K2SnAs2 (Ibam) | r2SCAN | V/N 34.0 Å³ per atom
AuCu$_2$GeTe$_4$ (Ama2) | SevenNet-0 (machine-learned potential) | E$_{form}$ -0.14 eV atom⁻¹
Ti$_3$Co$_2$Cu$_2$Al intermetallic (Pmm2) | r2SCAN (remark: doubtful: it includes the strain energy of another functional's geometry) | E$_{form}$ -0.16 eV atom⁻¹
ZrNiSn (Cmcm) | SCAN+rVV10 | E$_{form}$ -0.49 eV atom⁻¹
GaBAs$_2$ (R3m) | vdW-DF3-opt2 | E$_{form}$ 0.05 eV atom⁻¹
CuAg$_5$ intermetallic (Cmmm) | PET-OMat-S (machine-learned potential) (remark: without LO-TO splitting) | highest Γ-point phonon frequency 165 cm^-1
Pt5Al6 (Immm) | HSE06 | E$_{form}$ -1.09 eV atom⁻¹
Ta$_2$Al$_3$Ti$_2$ intermetallic (R$\bar{3}$m) | HISS | theoretical band gap E$_g$ 0.00 eV
Rb$_4$O$_8$ICl$_3$ (Imm2) | PBEsol | V/N 20.2 Å³ per atom
CdHg3S4 (P-43m) | MACE-MPA-0+D3(BJ) (machine-learned potential) | E$_{form}$ -0.32 eV atom⁻¹
carbon dioxide (CO$_2$) (P4$_2$/mnm), under 4 GPa | r2SCAN+D3(BJ) | min. optical phonon freq. at Γ (imag. as negative) 146.2 cm^-1
PtNi$_3$S$_6$ (platinum nickel sulfide) (R$\bar{3}$), R$\bar{3}$ atomic arrangement with 50% mixed pairs | HSE06 | theoretical band gap E$_g$ 0.00 eV
ZrSn$_2$S$_2$Te$_2$Se$_2$ (C2/m) | rev-vdW-DF2 | average distance from the Zr site to its 6 nearest neighbors 2.780 angstrom
CaMgZn$_2$Al$_2$ intermetallic (P$\bar{3}$m1) | TM | near-Fermi-level density of states (DOS, window half-width ≈ 0.2 eV) 0.385 states/eV per atom
S$_2$As$_2$O$_9$ (P2$_1$/c), under 0.5 GPa | r2SCAN+D3(BJ) | orientationally averaged effective hole mass (harmonic average) 2.369 m0
TiNi$_5$ intermetallic (P6$_3$/mmc) | PET-OMat-S (machine-learned potential) | arithmetic mean of the Voigt and Reuss shear moduli 70.23 GPa | Young's modulus (Voigt–Reuss–Hill average) 187.1 GPa | total-energy difference E − E_Cmmm 110.5 meV atom⁻¹ | ν$_H$ 0.332 | v$_L$ (polycrystal) 5.896 km s⁻¹ | aggregate shear-wave velocity V$_S$ 2.957 km s⁻¹
Cr$_3$Pd intermetallic (Pm$\bar{3}$n) | AM05 (remark: doubtful) | near-Fermi-level density of states (DOS, window half-width ≈ 0.2 eV) 1.435 states/eV per atom
In$_5$GaSb$_6$ (indium gallium antimonide) (C222), ε$_{biax}$ = +2% in the (010) plane | PBEsol | V/N 34.2 Å³ per atom
YCuTe2 (P-3m1) | PET-OMat-S+D3(BJ) (machine-learned potential) (remark: without LO-TO splitting) | highest Γ-point phonon frequency 185 cm^-1
SnS$_3$ (tin sulfide) (P2$_1$/m), under 1.5 GPa | QSGW | E$_{onset}$ (α = 10 μm⁻¹) 1.458 eV | optical reflectance for 589 nm light 42.53 % | refractive index at 589 nm 3.763 | absorption index k at 589 nm 1.872 | refractive index at 193 nm 1.877 | absorption index k at 193 nm 1.742
Cu$_2$BiMnSe$_4$ (copper bismuth manganese selenide) (I$\bar{4}$2m) | PBEsol+DMFT | largest local d moment surviving at long times in the paramagnet 4.154 μB | highest instantaneous on-site magnetic moment of the d electrons 4.237 μB
NiAs-type beryllium selenide, under 2 GPa | HSE06 | V/N 14.3 Å³ per atom
silver gallium selenide (AgGaSe$_2$) (P4$_2$/m) | PBEsol | E$_{form}$ -0.31 eV atom⁻¹; vs measured: AgGaSe2 (I-42d): formation enthalpy = -239.4 kJ/mol (298 K, EMF)
RuCu$_{11}$ intermetallic (C2/m) | r2SCAN | K$_0$ 173 GPa
RhCuAl2 (P4/mmm) | PET-OMat-S (machine-learned potential) | V/N 13.4 Å³ per atom
Zr$_3$O (zirconium oxide) (P6$_3$22), under 10 GPa | PET-MAD-S 1.6 (machine-learned potential) | V/N 16.8 Å³ per atom; vs measured: Zr3O (R-3c) at ambient pressure: volume = 17.83 Å³/atom (diffraction)
SrHOI (P6$_3$mc) | ωB97X | theoretical min. direct gap 8.800 eV
Zr2V2PtSe10 (P3m1), on the lattice of Zr2Sn2PtSe10 | rev-vdW-DF2 | net magnetization 0.15 Bohr magnetons per atom
TiPtNi$_2$Al$_4$ intermetallic (R3m) | LDA | near-Fermi-level density of states (DOS, window half-width ≈ 0.2 eV) 0.650 states/eV per atom
Co$_3$Ni$_3$GeSi$_5$ (Pmm2) | LDA | near-Fermi-level density of states (DOS, window half-width ≈ 0.4 eV) 0.454 states/eV per atom | spin polarization ratio near the Fermi energy -16.17 % | maximum local spin moment 0.424 μB
lanthanum stannate (La$_2$Sn$_2$O$_7$) (Fd$\bar{3}$m), +3% uniaxial strain parallel to [110] | evGW0@r2SCAN | theoretical min. direct gap 4.652 eV; vs measured: unstrained La2Sn2O7 (pyrochlore, Fd-3m): band gap = 4.5 eV
CdCu$_8$ intermetallic (I4/mmm) | SevenNet-l3i5 (machine-learned potential) | min. optical phonon freq. at Γ (imag. as negative) 101.8 cm^-1